Calculated properties

r2SCAN+rVV10 gives SrPbCl6 (R-3m) (remark: doubtful) a hole eff. mass (directional harmonic avg.) of 0.887 m_0.
rev-vdW-DF2 predicts that BaSrZrTiO₆ (F4̄3m, cubic) (+4.5% uniaxial strain along [001], other dimensions held) has a calculated minimum direct band gap of 2.123 eV.
HSE06+D3 gives Hf₄SnS₉Se (P3m1, trigonal) a calculated minimum direct band gap of 2.189 eV and a hole eff. mass (directional harmonic avg.) of 0.318 m_0.
HSE06 hybrid DFT predicts that In₃Y₄BN₈ (P3m1, trigonal) (at 10 GPa) (remark: doubtful) has a hole eff. mass (directional harmonic avg.) of 4.797 m_0.
HSE06 hybrid DFT gives Ag2FeCuP2O8 (P-4) (+3% uniaxial strain along [001]) (remark: doubtful: it relaxed to a cell whose proportions differ from the given one's by over 8%) a calculated band gap of 1.4 eV.
HSE03 gives GaAlBSb3 (Cm) an average volume per atom of 25 Å3/atom.
r2SCAN+SOC predicts that NiPtO4 (P-3m1) has a hole eff. mass (directional harmonic avg.) of 2.718 m_0.
LAK predicts that Mg₂RuIn (P6₃/mmc, hexagonal) has a calculated band gap of 0.0 eV.
B3LYP predicts that CaOF (C2/m, monoclinic) (+2.4% biaxial strain in the (001) plane) has a calculated band gap of 6.0 eV.
DFT (PBEsol) predicts that Hf4Fe4Cu2Rh2AlIn3 (Fmm2) (+1% biaxial strain in the (001) plane, other dimensions held) has a mean NN distance of 2.650 Å, a minimum distance from Al to its nearest neighbors of 2.583 Å and a maximum distance from Al to its first-shell neighbors of 2.651 Å.
TPSS gives TiMo₅Ge₂ (P4̄m2, tetragonal) a DOS within ~0.2 eV of E_F of 0.471 states/eV per atom.
HSE06 hybrid DFT gives Ba₆Bi₃Se₂ (I4/mmm, tetragonal) a ΔH_f of -1.3 eV/atom.
EAM (force field) predicts that Co₄Ni₃ (I4/mmm, tetragonal) has a bulk modulus B of 179 GPa.
MACE-MPA-0 (machine-learned potential) predicts that MnCr₂GeSe₆ (R3, rhombohedral) has a bulk modulus B of 57 GPa.
PET-OMAD-S (machine-learned potential) predicts that Mg₂Pt₄B (Cmmm, orthorhombic) has a ΔH_f of -0.6 eV/atom.
HSE06 hybrid DFT predicts that Zr₂GeSb₃ (P4̄m2, tetragonal) has a calculated band gap of 0.0 eV.
PET-OMAD-S+D3(BJ) (machine-learned potential) gives Li₂SnI₄ (P1, triclinic) (P1 order with 38% unlike pairs) an E − E(C2/m ordering) of 1.802 meV/atom.
r2SCAN meta-GGA predicts that C₄H₇I₂NS₂ (Cc, monoclinic) has a lowest Γ-point phonon frequency excluding acoustic modes (imaginary reported as negative) of 24.01 cm⁻¹, an average high-frequency dielectric constant of 3.586 and a mean long-wavelength refractive index of 1.894.
r2SCAN-L predicts that AgInSiSe₄ (I4̄, tetragonal) has a hole eff. mass (directional harmonic avg.) of 1.138 m_0.
PET-MAD-S 1.6 (machine-learned potential) gives HfIr₆Sn (Cmmm, orthorhombic) (Cmmm order) a bulk modulus B of 254 GPa.
r2SCAN meta-GGA gives Ba₃ScAlO₆ (I4mm, tetragonal) an E − E(Cmcm ordering) of 48.80 meV/atom.
DFT (PBEsol) gives TaNb₅Co₄Ni₂ (Imm2, orthorhombic) a net magnetization of 0.0 μ_B/atom.
AM05 gives FePd₂Ni₆ (C2/m, monoclinic) a DOS within ~0.2 eV of E_F of 1.170 states/eV per atom, a spin polarisation near the Fermi level of -70.96 % and a maximum site-projected spin moment of 2.888 Bohr magnetons.
r2SCAN meta-GGA gives palmierite-type barium orthovanadate (+2% biaxial strain in the (0001) plane) an average volume per atom of 16 Å3/atom. As measured, unstrained Ba3V2O8 (R-3m) has a volume of 15.79 Å³/atom (diffraction).